compound  space group  functional  bulk modulus [GPa]  observed
TiS2 (titanium sulfide)  #194  vdW-DF2  38  TiS2 (P-3m1): bulk modulus = 45.9 GPa (by x-ray diffraction under pressure)
Ta2CrCu  P4/mmm  DFT (r2SCAN)  213  -
RhNiSi3Ge  P21/m  PET-OMat-S (machine-learned potential)  139  -
Ti3NiTe6 (titanium nickel telluride)  #148  DFT (r2SCAN)  53  -